Simulation summary

Y3Fe5O12 (Ia-3d)
functional: r²SCAN+U
shear modulus of elasticity: 77 GPa
Young modulus: 199 GPa
lab value: shear modulus = 78 GPa, Young's modulus = 206 GPa

double perovskite Na2LiAlH6
functional: r2SCAN
mass density: 1.47 g/cc
energy relative to competing phases: -10 meV atom⁻¹
cohesive energy of the solid: 2.44 eV/atom
lab value: density = 1.405 g/cm³

HgIn2S4 thiospinel
functional: r2SCAN
net spin moment: 0.00 μB/atom

Sr3Fe3O8 (C2/m, monoclinic)
functional: r²SCAN+U+rVV10
mass density: 5.31 g/cc
energy relative to competing phases: 26 meV atom⁻¹
electronic density of states at the Fermi level N(EF): 0.02 per eV per atom

ZnC2O4·2H2O (C2/c)
functional: r²SCAN+rVV10
calculated smallest direct band-gap energy Eg,dir: 3.54 eV

Ac2NiTcO6 (P4/mbm, tetragonal)
functional: r²SCAN+U
formation energy from the elements: -2.75 eV/atom

YCuTeS (P21/c, monoclinic)
functional: HSE06
calculated band-gap energy: 1.14 eV

CsIrS2 (R3m, rhombohedral)
functional: r2SCAN
mass density: 7.14 g/cc
energy relative to competing phases: 9 meV atom⁻¹

V2SI2 (I4mm, tetragonal)
functional: r²SCAN+rVV10
largest altermagnetic band splitting: 0.78 eV
average altermagnetic (AM) splitting of opposite-spin bands: 0.279 eV
stabilization energy of the best altermagnetic state over the best non-altermagnetic state: 0.6 meV per magnetic atom

Ca3Cu3ZnAl (Cmc21)
functional: r2SCAN
formation energy from the elements: -0.18 eV/atom

MoO2(OH) (Cmc21)
functional: rev-vdW-DF2
formation energy from the elements: -1.64 eV/atom

ScCoH6 (C2/c, monoclinic)
functional: r2SCAN
V/N: 6.6 Å^3/atom

KLaBiFeO6 (P21)
functional: r²SCAN+U
formation energy from the elements: -2.09 eV/atom

Ba2CuUO6 (I4/mmm, tetragonal)
functional: r²SCAN+U
mass density: 7.51 g/cc
energy relative to competing phases: 23 meV atom⁻¹

TlAgV2O6 (C2/c)
functional: PBE
V/N: 16.6 Å^3/atom
lab value: volume = 15.63 Å³/atom (diffraction)

CdPoO3 (R3c, rhombohedral)
functional: HSE06
calculated band-gap energy: 3.69 eV

Ti2TcCoB2 (P21/m, monoclinic)
functional: PBEsol
mass density: 6.97 g/cc
electronic density of states at the Fermi level N(EF): 0.75 per eV per atom

Cs2TlNbTe4 (Fddd, orthorhombic)
functional: r²SCAN+rVV10
formation energy from the elements: -0.79 eV/atom

Mn2Ge (P-62m, hexagonal)
functional: a learned potential, harmonic, on a structure that the potential relaxed and DFT didn't
frequency of the softest zone-centre optic mode with a machine-learning interatomic potential (negative when imaginary): 119 cm^-1
highest Γ-point phonon frequency without LO-TO splitting (machine-learning potential): 315 cm^-1
lowest vibrational wavenumber among modes that double the unit cell (machine-learned force field, negative when imaginary): 66 cm^-1
frequency of the most unstable phonon mode with a machine-learned interatomic potential (negative, or 0 if all modes are stable): 0 cm^-1
highest phonon wavenumber calculated with a machine-learning force field: 341 cm^-1
mean phonon frequency ⟨ω⟩ (MLIP): 189 cm^-1

Ba3BeS4 (I-43m)
functional: PBE
net spin moment: 0.00 μB/atom

TmMg5In3 (Amm2, orthorhombic)
functional: r2SCAN
formation energy from the elements: -0.22 eV/atom

CsAlAsBr7 (P3m1, trigonal)
functional: HSE06
calculated smallest direct band-gap energy Eg,dir: 3.32 eV

Mn2FeWO6 (R3, rhombohedral)
functional: r2SCAN
net spin moment: 0.40 μB/atom

Mn2TeO6 (P21/c)
functional: r²SCAN+U
formation energy from the elements: -1.66 eV/atom